GGA-PBEsol run on ScAgCr2O8 in I-4m2, at 8 GPa finished: volume = 11.5 Å³ per atom
r²SCAN run on Pt3Te2 in R32, +0.75% biaxial strain in the (11-20) plane finished: volume = 21.4 Å³ per atom
HSE run on D0a MoNi3, +0.8% equibiaxial strain in (001) finished: volume = 11.5 Å³ per atom [measured: unstrained MoNi3 (Pmmn): volume 11.90 Å³/atom (diffraction)]
r2SCAN+rVV10 run on PtTaSe4 in C2/m finished: volume = 22.9 Å³ per atom
GGA-PBEsol run on SrMgPd4Sn2 in R-3m finished: volume = 19.6 Å³ per atom
GFN1-xTB (tight binding) run on zirconium triselenide (ZrSe3) in Cmcm finished: volume = 22.1 Å³ per atom [measured: ZrSe3 (P21/m): volume 23.74 Å³/atom (diffraction)]
r²SCAN run on Al in Pa-3 finished: volume = 16.5 Å³ per atom [measured: Al (Fm-3m): volume 16.60 Å³/atom (diffraction)]
r²SCAN run on Pb4SnS4Te in I4mm, uniaxial strain ∥ [100]: +1% finished: volume = 28.9 Å³ per atom
GGA-PBEsol run on TlGeTe3 in P2_1/m, at 1 GPa (remark: doubtful: the cells may differ in a second way, such as a distortion that only some of them made, so their differences needn't come from the stated change) finished: volume = 28.6 Å³ per atom
SevenNet-0 (machine-learned potential) run on Ti6Fe5Al in Immm finished: volume = 13.4 Å³ per atom
GGA-PBEsol run on Ni3In in I4/mmm finished: volume = 12.5 Å³ per atom
PET-OMAD-S (machine-learned potential) run on Pb2Sn4Se5Te in P3m1 finished: volume = 27.8 Å³ per atom
GGA-PBEsol run on AuRhSe2 in P63/mmc finished: volume = 21.7 Å³ per atom
SevenNet-0 (machine-learned potential) run on Co2Ni3Al3 in Amm2, at 7.5 GPa (remark: doubtful: it relaxed to a cell whose proportions differ from the given one's by over 8%) finished: volume = 11.2 Å³ per atom
SevenNet-l3i5 (machine-learned potential) run on MnFeCo3Ni3 in Cmmm finished: volume = 10.9 Å³ per atom
BEEF-vdW run on PdNi3B2 in Fmm2, uniaxial strain ∥ [100]: +1% finished: volume = 9.8 Å³ per atom
SOGGA run on Ba3In2As2P2 in Cm, +0.75% equibiaxial strain in (001) finished: volume = 29.2 Å³ per atom
HSE run on NaLiRaSnSe4 in I-4, -0.8% equibiaxial strain in (001) finished: volume = 29.2 Å³ per atom
r²SCAN run on Al2Ti2O7 in C2/c, at 6 GPa finished: volume = 11.2 Å³ per atom
r2SCAN+SOC run on Sc5Ge3 in P6_3/mcm, +1.5% equibiaxial strain in (0001) finished: volume = 20.6 Å³ per atom
HSE06+D3 run on C52H32N6 in P-1, at 1 GPa finished: volume = 9.6 Å³ per atom [measured: C52H32N6 (P-1) at ambient pressure: volume 10.63 Å³/atom (295 K, diffraction)]
r²SCAN run on Pt2AuSn4 in R-3m finished: volume = 22.1 Å³ per atom
PET-OMat-S+D3(BJ) (machine-learned potential) run on AgScTeS in I212121 finished: volume = 27.6 Å³ per atom
GGA-PBEsol run on NiAgAl2 in Imm2 finished: volume = 14.1 Å³ per atom